Computed values

With PET-OMat-S (machine-learned potential), we obtain for Au1 Pt1 in P-6m2, no. 187 (uniaxial [0001] strain of -0.5%) a volume of 16.7 A^3/atom.
With PBE+D3(BJ), we obtain for Mo2 S2 Se1 Te1 in P3m1, no. 156 (biaxial ε_∥ = +1.2%, (0001) plane) a volume of 19.7 A^3/atom.
Experiment gives unstrained ZnO (P63mc) a band gap of 3.37 eV (powder, 10 K, photoluminescence). Calculations on wurtzite ZnO in P63mc (+1% uniaxial strain along [0001], other dimensions held) with HSE06@PBE yield a calculated minimum direct band gap of 2.408 eV.
With PW91, we obtain for Co1 Ir1 Si8 V2 in R3m, no. 160 an electronic density of states near the Fermi level (within about 0.4 eV) of 0.471 states/eV per atom.
Calculations on Co1 Hg5 O6 in P3m1, no. 156 with PBEsol yield a ρ of 10.05 g/cm³, a ⟨d_NN⟩ of 2.082 Å, a unit-cell edge length a of 3.415 Å, a lattice constant c of 18.94 Å and an avg. NN distance at the Hg site (4 neighbors) of 2.258 Å.
With PBE+D3(BJ), we obtain for Mg1 Se2 Sn1 in P4mm, no. 99 (at 3 GPa) an electronic density of states near the Fermi level (within about 0.2 eV) of 0.186 states/eV per atom and a Fermi velocity averaged over the Fermi surface of 5.091 10⁵ m/s.
With rVV10, we obtain for Pt1 S2 Se2 Ti1 in P2/m, no. 10 a ρ of 6.028 g/cm³, a ⟨d_NN⟩ of 2.495 Å, a unit-cell edge length a of 5.848 Å, a b of 3.608 Å, a lattice constant c of 6.083 Å and a β (conventional cell) of 93.64 °.
With PBE, we obtain for a nanosheet of Cd1 Cl6 Ni2 a maximum atom-resolved spin moment of 1.473 μ_B.
With PBE+U, we obtain for Co6 Gd3 Sn5 in Immm, no. 71 a unit-cell edge length a of 4.321 Å, a b of 9.759 Å and a lattice constant c of 12.45 Å.
Calculations on Hf2NiCu in Amm2 (+1.6% biaxial strain in the (010) plane) with WC yield a calculated energy band gap of 0.00 eV.
Calculations on Mg1 S2 Sn1 in P4mm, no. 99 (at 4 GPa) with rev-vdW-DF2 yield a volume of 21.4 A^3/atom.
Calculations on Co1 Ge1 Ni3 Si3 in Pm, no. 6 (biaxial ε_∥ = +2%, (010) plane) with PBEsol yield a volume of 12.1 A^3/atom.
With PBE, we obtain for Ag1 Li1 Nb2 O6 in R3, no. 146 (+3.6% biaxial strain parallel to (0001), zero out-of-plane strain) an energy difference ΔE with respect to the unstrained lattice of 27.26 meV/atom and a mean biaxial stress (tension positive) of 9.089 GPa.
With PBE, we obtain for Y4Pd4AlBi in P4/m (+3% uniaxial strain along [100]) a lattice constant c of 3.828 Å, a ρ of 7.477 g/cm³, a ⟨d_NN⟩ of 2.853 Å, a minimum first-shell coordination distance d_min of Y of 2.868 Å, a maximum first-shell Y–neighbour separation r_max of 3.494 Å and a ⟨ε_⊥⟩ of -1.066 %.
With r2SCAN, we obtain for Ge1 O4 Sn1 in Cmmm, no. 65 (uniaxial [010] strain of +1.2%) a softest optical mode frequency at q = 0 (negative if unstable) of 135.4 1/cm.
Calculations on In1 N2 Sc1 in Pmn21, no. 31 (+2.4% uniaxial deformation along [001], cell otherwise fixed) with r2SCAN (remark: doubtful) yield a directional harmonic mean hole mass ⟨1/m_h*⟩⁻¹ of 1.038 m_0.